Crystal & Space group & Case & Method & Remark & Result & lab value \\
\hline
NiTi3Si4 & Pm, #6 & +2.25% biaxial strain in the (001) plane, other dimensions held & PBEsol & - & mean NN distance 2.468 Å; smallest first-neighbour distance of nickel 2.308 Å; distance from nickel to the furthest atom in its first coordination sphere 2.894 Å & - \\
ordered Ga0.75Al0.25P & Amm2, #38 & +1% biaxial strain in the (001) plane & PET-OMAD-S (machine-learned potential) & - & volume per atom 20.4 Å3/atom & - \\
TiSiO4 & Cmmm, #65 & - & LDA & - & volume per atom 8.9 Å3/atom & - \\
face-centered cubic Ni & - & - & RPBE & - & density of states within about 0.2 eV of the Fermi energy 1.732 states/eV per atom; avg. Fermi velocity vF 2.742 10⁵ m/s; spin polarization near EF -80.07 %; maximum local spin moment 0.680 Bohr magnetons & ordered moment 0.6 μB (for Ni, reduced to saturation at 0 K) \\
VLiCs2S4 & Fddd, #70 & - & PBEsol & - & reciprocal of the direction-averaged inverse hole effective mass 2.054 m₀ & - \\
Zn4S3Se & P3m1 & +2.4% shear strain between [0001] and [1-100] & HSE06@PBE & - & theoretical direct band gap 2.465 eV & - \\
ordered Ga0.5Al0.5N & Cm, #8 & +2% biaxial strain in the (001) plane, other dimensions held & PBE & - & conduction-band effective mass 0.21 m₀ & - \\
ordered Cd0.25Hg0.25Zn0.5S & P3m1, #156 & - & PET-OMat-S (machine-learned potential) & - & E_form -0.57 eV/atom & - \\
Sn2GeSe6 & P-31m & -1.2% biaxial strain in the (0001) plane & PBEsol+D3 & - & theoretical direct band gap 0.738 eV & - \\
MgCdZn2O4 & P3m1 & - & PBE & - & E_form -1.60 eV/atom & - \\
ReMoSe4 & - & freestanding sheet, +1.5% biaxial strain in its plane & PBEsol & - & mean NN distance 2.507 Å; distance between the outermost atomic planes 3.530 Å; smallest first-neighbour distance of selenium 2.487 Å; distance from selenium to the furthest atom in its first coordination sphere 2.589 Å & - \\
ordered Ge1.5Si1.5N4 & Cc, #9 & -1% biaxial strain in the (100) plane & PBE & - & volume per atom 11.6 Å3/atom & - \\
SrBeO2 & Cmcm & - & PBE & - & Γ-point frequency of the computational cell's topmost phonon branch 894.6 cm^-1 & - \\
hexagonal GaP & - & +0.5% uniaxial strain along [1-100] & GW (G0W0 from PBE) & - & theoretical Eg 2.06 eV & GaP (wurtzite, P63mc): band gap 2.13 eV (nanostructure, 4 K) \\
Al2ScN3 & P3m1, #156 & +2% biaxial strain in the (0001) plane & PBEsol & - & minimum optical phonon frequency ω_min at the Γ point (imaginary modes negative) 129.0 cm^-1; average high-frequency dielectric constant 5.668 & - \\
YCaBaAsO6 & F-43m, #216 & - & PBE & - & minimum optical phonon frequency ω_min at the Γ point (imaginary modes negative) -131.5 cm^-1; average high-frequency dielectric constant 4.313 & - \\
cinnabar-type HgTe & - & - & rVV10 & - & volume per atom 32.7 Å3/atom & HgTe (F-43m): volume 33.50 Å³/atom (diffraction) \\
NiCoGeSi & Pmm2, #25 & +2.4% uniaxial strain along [001], other dimensions held & PBEsol & - & mean NN distance 2.384 Å; smallest first-neighbour distance of cobalt 2.379 Å; distance from cobalt to the furthest atom in its first coordination sphere 2.974 Å & - \\
CrKO2 & C2/m, #12 & - & r2SCAN & - & volume per atom 11.9 Å3/atom & CrKO2 (R-3m): volume 11.97 Å³/atom (diffraction) \\
ordered Ga0.75Al0.25As & Pm, #6 & +1% biaxial strain in the (001) plane & PBEsol & - & conduction-band effective mass 0.04 m₀ & - \\
AlScO3 & C2/m, #12 & - & PBEsol & doubtful: it includes the strain energy of another functional's geometry & E_form -3.25 eV/atom & - \\
ordered Ti0.5Zr0.5O2 & R-3m, #166 & at 6 GPa & PBE & - & volume per atom 10.1 Å3/atom & - \\
SiO2 & P6222, #180 & +1.5% biaxial strain in the (0001) plane & GW (G0W0 from PBE) & - & theoretical direct band gap 8.908 eV & unstrained SiO2 (P42/mnm): optical gap 8.75 eV (single crystal, 290 K, optical absorption threshold) \\
BiCu2SbS4 & P21/m, #11 & +2.4% uniaxial strain along [010] & PBE & - & lattice parameter a 6.197 Å; b-axis lattice constant 3.988 Å; c lattice constant 14.31 Å; mass per unit volume 5.504 g/cm³; mean NN distance 2.375 Å; smallest first-neighbour distance of bismuth 2.591 Å & - \\
TiIn & P4/mmm & - & PBEsol & doubtful: it includes the strain energy of another functional's geometry & E_form -0.20 eV/atom & - \\
MgAc4HgGe2 & R-3m & - & PET-OMat-S (machine-learned potential) & - & elastic stiffness c44 12.74 GPa; polycrystalline Poisson's ratio ν (Hill average) 0.358; longitudinal wave velocity of the polycrystalline aggregate 2.672 km/s; transverse elastic wave velocity in the polycrystal 1.258 km/s; ΘD (elastic) 133.2 K & - \\
Ga4As & P-43m, #215 & - & LDA & - & E_form 0.19 eV/atom & - \\
AlGa2In3P6 & P3m1, #156 & +2.4% biaxial strain in the (0001) plane & PBEsol & - & volume per atom 23.6 Å3/atom & - \\
SnAg2Au & Pmm2, #25 & - & PBEsol & - & E_form 0.04 eV/atom & - \\
Mg6CdZnSe8 & C2/m & - & MACE-MPA-0 (machine-learned potential) & - & modulus of rigidity (Hill average) 36.21 GPa; Young's modulus (Voigt–Reuss–Hill average) 91.03 GPa; polycrystalline Poisson's ratio ν (Hill average) 0.257; longitudinal wave velocity of the polycrystalline aggregate 4.848 km/s; transverse elastic wave velocity in the polycrystal 2.773 km/s; ΘD (elastic) 332.2 K & - \\
ZnBa2N2 & I4/mmm, #139 & -3% biaxial strain in the (100) plane, other dimensions held & LDA & - & ΔE vs. the undeformed cell 20.76 meV/atom; mean in-plane normal stress in the tension-positive convention -5.533 GPa & - \\
BaSnS3 & P3m1 & - & PBEsol & - & volume per atom 27.3 Å3/atom & - \\